crystal, symmetry, case, theory, remark, result, expt.
GaIn3N4, No. 156, -, GFN1-xTB (tight binding), -, volume 16.1 Å³/atom, -
Ge3Si3N8, No. 6, "antimony at the germanium position (Sb(Ge)) (site 2 of 3), 1/6 substitution", PBEsol, doubtful, net spin moment of the cell 0.500 μB; largest spin moment on one atom 0.103 μB, -
Al3Mg5, No. 5, "cadmium at the magnesium position (Cd(Mg)) (site 3 of 3), with 20% cadmium", LDA, -, density of states within about 0.4 eV of the Fermi level 0.402 states/eV per atom, -
NiMo, No. 123, "(101) surface, 6.4 Å thin film", PBEsol, -, density of states within about 0.2 eV of the Fermi level 1.046 states/eV per atom, -
1T-HfSe2, -, -, LDA, doubtful: the gap is so narrow that the bands may be crossed or inverted, calculated smallest direct gap 1.217 eV, "smallest direct gap 2.02 eV (1T, reflectivity)"
Sb2STe2, No. 160, "isolated sheet, 2-layer slab", LDA, doubtful, electron affinity 4.21 eV, -
zircon-type LuVO4, I41/amd, -, r2SCAN, -, lattice constant a 7.016 Å; lattice constant c 6.215 Å, "a = 7.024, c = 6.229 Å (zircon-type, single crystal, 296 K, single-crystal X-ray diffraction)"
Ba2N, No. 166, "(11-20) surface, 9.8 Å thin film", PBEsol, -, mean distance to the nearest neighbour 2.521 Å; distance between the film's outermost nuclei 8.226 Å; shortest distance between two atoms 2.455 Å, -
Fe2Ta, No. 227, "niobium at the tantalum position (Nb(Ta)), 1/8 substitution", PBEsol, -, substitution energy 0.19 eV, -
Al4P2AsSb, R3m, "(11-20) surface, 4.1 Å film", PBEsol+D3(BJ), -, ionization potential 5.64 eV, -
AlCu5, No. 10, "(001) surface, 12.6 Å thin film", PBE, -, work function 4.87 eV, -
ZnAgCeAs2, No. 156, "(11-20) surface, 6.5 Å thin film", PBE, -, largest spin moment on one atom 1.009 μB, -
GaFeMnAs, No. 4, "(001) surface, 14.1 Å thin film", SevenNet-0 (machine-learned potential), -, surface energy 0.89 J/m2, -
TlInPb2I6, Amm2, -, PET-OMAD-S (machine-learned potential), -, volume 39.3 Å³/atom, -
ThCoSi3, I4mm, "neutral Co vacancy, 25-atom cell, from the pure elements", MACE-MPA-0 (machine-learned potential), -, formation energy 2.82 eV, -
trigonal SbI3, -, "isolated sheet, 1-layer", LDA, -, cleavage energy 0.15 J/m2, -